First-principles data

At the CHGNet 0.3.0 (machine-learned potential) level, AgYSeS (#156) (under biaxial strain of +0.5% in the (0001) plane) shows an average volume per atom of 25 Å^3/atom.
According to r2SCAN+SOC, zirconium titanium germanide (ZrTiGe$_2$) (#10) has an average volume per atom of 18 Å^3/atom.
At the HSEsol level, In2S (C2/m) shows an average volume per atom of 25 Å^3/atom.
At the HSE12s level, palladium nickel germanide (PdNiGe) (#129) (under biaxial strain of +0.75% in the (110) plane) shows an average volume per atom of 13 Å^3/atom.
According to PET-OMAD-S+D3(BJ) (machine-learned potential), SO$_2$ (#41) (pressure: 3 GPa) has an average volume per atom of 14 Å^3/atom. In the lab, SO2 (Aea2) at ambient pressure shows a volume of 18.45 Å³/atom (143 K, diffraction).
At the PET-OMat-S (machine-learned potential) level, AgCoPd2As2 (P-4m2) shows an average volume per atom of 16 Å^3/atom.
According to HSE06 hybrid DFT, calcium indium vanadium fluoride (CaInVF$_6$) (#149) (uniaxial [0001] strain of -2.25%) has an average volume per atom of 18 Å^3/atom.
According to r2SCAN meta-GGA, Mg$_2$NCl (#166) has an average volume per atom of 14 Å^3/atom.
According to DFT (PBEsol), antifluorite Li$_2$Te has an average volume per atom of 22 Å^3/atom. When it is measured, the volume is 22.93 Å³/atom (diffraction).
According to HSE06 hybrid DFT, MgYAu2Ga2 (P-3m1) has an average volume per atom of 19 Å^3/atom.
At the MACE-MPA-0 (machine-learned potential) level, scandium ruthenium cobalt carbide (ScRuCo$_2$C) (#123) shows an average volume per atom of 12 Å^3/atom.
According to r2SCAN meta-GGA, cadmium mercury sulfide (Cd$_2$Hg$_3$S$_5$) (#160) has an average volume per atom of 26 Å^3/atom.
According to DFT (PBEsol), Mn5HgS2Te4 (P3m1) (remark: not the ground state) has an average volume per atom of 27 Å^3/atom.
At the HSE06 hybrid DFT level, Cs3Au2I (Immm) (-1% uniaxial strain along [001]) shows an average volume per atom of 55 Å^3/atom.
According to MACE-MPA-0 (machine-learned potential), CaTl2GeSe4 (I-42m) has an average volume per atom of 30 Å^3/atom.
At the MACE-MPA-0 (machine-learned potential) level, Ni$_2$AgIn$_3$ intermetallic (#65) shows an average volume per atom of 19 Å^3/atom.
At the r2SCAN+D3(BJ) level, Sb$_3$AsO$_2$S$_4$ (#8) shows an average volume per atom of 21 Å^3/atom.
At the HSE06 hybrid DFT level, Ta$_5$Au intermetallic (#12) shows an average volume per atom of 18 Å^3/atom.
According to HSE06 hybrid DFT, potassium thallium copper chloride (KTlCu$_2$Cl$_4$) (#23) (remark: doubtful) has an average volume per atom of 29 Å^3/atom.
At the r2SCAN+rVV10 level, NiCuGa intermetallic (#38) shows an average volume per atom of 14 Å^3/atom.
At the revTPSS level, potassium niobium oxide (KNbO$_3$) (#38) (under biaxial strain of -1.2% in the (001) plane) shows an average volume per atom of 13 Å^3/atom. As measured, unstrained KNbO3 (Amm2) has a volume of 12.94 Å³/atom (diffraction).
At the r2SCAN meta-GGA level, ZrTa$_2$C$_2$Si (#107) shows an average volume per atom of 14 Å^3/atom.
According to PBEsol+D3(BJ), magnesium zinc selenide (MgZnSe$_2$) (#115) (pressure: 6 GPa) has an average volume per atom of 22 Å^3/atom.
At the r2SCAN+rVV10 level, iron aluminum silicide (Fe$_2$AlSi$_2$) (#164) shows an average volume per atom of 12 Å^3/atom.